Computed values

In the lab, unstrained CuAlBr4 (P-42c) shows an optical gap of 4.39 eV (powder, diffuse reflectance onset). We ran r2SCAN on CuAlBr4 (I-4) (on the lattice of CuAlCl4) and found that its calculated VBM–CBM gap is 3.17 eV.
We ran HSEsol+SOC on Ga₂TaNbO₈ (No. 3) and found that its calculated VBM–CBM gap is 4.92 eV.
When CaIrAg (No. 74) is calculated with PBEsol, the calculated VBM–CBM gap is 0.00 eV.
We ran HSEsol+SOC on VRu3 (P63/mmc) and found that its calculated VBM–CBM gap is 0.00 eV.
When ScIn₃GaN₅ (No. 160) is calculated with DSH, the calculated VBM–CBM gap is 1.46 eV.
We ran DD-RSH-CAM on InAl3P3As (Amm2) (at 1 GPa) and found that its calculated VBM–CBM gap is 1.59 eV.
Measurements on SnO2 (P42/mnm) find a band gap of 3.6 eV (n-type). When SnO₂ (No. 70) is calculated with GW (G0W0@HSE06), the calculated VBM–CBM gap is 3.96 eV.
When CaV2O6 (C2/m) is calculated with HSE06, the calculated VBM–CBM gap is 4.43 eV.
Experiment gives unstrained Mo (Im-3m) a band gap of 0 eV (a metal, no gap). When Mo (under uniaxial strain of -3% in the [001] direction) is calculated with AM05, the calculated VBM–CBM gap is 0.00 eV.
We ran OFR2 on CaHfIrAl (F-43m) and found that its calculated VBM–CBM gap is 1.16 eV.
When Au₂MgSiTe₄ (No. 82) is calculated with HSE06, the calculated VBM–CBM gap is 0.92 eV.
When Mg4IrCu (I422) (at 2.5 GPa) is calculated with HSE06, the calculated VBM–CBM gap is 0.00 eV.
As measured, unstrained Ta (Im-3m) has a band gap of 0 eV (a metal, no gap). When Ta (Im-3m) (+2% uniaxial strain along [001], other dimensions held) is calculated with LAK, the calculated VBM–CBM gap is 0.00 eV.
When ScPtNiZn (No. 119) is calculated with WC, the calculated VBM–CBM gap is 0.00 eV.
When HfPt3S8 (P-3m1) is calculated with HSE03, the calculated VBM–CBM gap is 0.84 eV.
We ran r2SCAN+rVV10 on TiMnTe₄ (No. 164) (at 1 gigapascals) and found that its calculated VBM–CBM gap is 0.00 eV.
We ran DD-r2SCANH on CsKIn₂Cl₆ (No. 146) and found that its calculated VBM–CBM gap is 4.07 eV.
We ran HSE12 on LuNi₄Sn (No. 65) and found that its calculated VBM–CBM gap is 0.00 eV.
When Al₄PAsSb₂ (No. 115) is calculated with MS2, the calculated VBM–CBM gap is 1.07 eV.
When Zr8Pd (I4/mmm) is calculated with HSE06, the calculated VBM–CBM gap is 0.00 eV.
When SrLu2Se4 (Fd-3m) is calculated with HSE06, the calculated VBM–CBM gap is 3.31 eV.
We ran HSE06 on FrTl2NbS4 (I-42m) and found that its calculated VBM–CBM gap is 3.36 eV.
When La₂ScInO₆ (No. 148) (same cell size and shape as La₂AlInO₆) is calculated with HSE06, the calculated VBM–CBM gap is 6.18 eV.
We ran HSEsol on AgCuMnSiTe₄ (No. 82) and found that its calculated VBM–CBM gap is 1.23 eV.
When BeMg3Se2Te2 (Pmm2) is calculated with r2SCAN+rVV10, the calculated VBM–CBM gap is 2.60 eV.
We ran evGW0@r2SCAN on Ba2InO3Cl (P4/nmm) and found that its calculated VBM–CBM gap is 3.60 eV.
We ran HSE06 on Li₃VSe₂Te₂ (No. 35) (same cell size and shape as Li₃NbSe₂Te₂) and found that its calculated VBM–CBM gap is 2.04 eV.
When Mg₂GeSiP₄ (No. 82) is calculated with DD-r2SCANH, the calculated VBM–CBM gap is 2.31 eV.
When Cs₂HgFBr₃ (No. 71) is calculated with HSE06, the calculated VBM–CBM gap is 2.40 eV.
We ran HSE06 on MAX-phase Ta₂GaC (under uniaxial strain of -1.2% in the [1-100] direction) and found that its calculated VBM–CBM gap is 0.00 eV.
When YAsTe (No. 129) is calculated with HSE06, the calculated VBM–CBM gap is 0.00 eV.
We ran HSE06 on PdAuIn2 (P-3m1) (+1.5% biaxial strain in the (0001) plane) and found that its calculated VBM–CBM gap is 0.00 eV.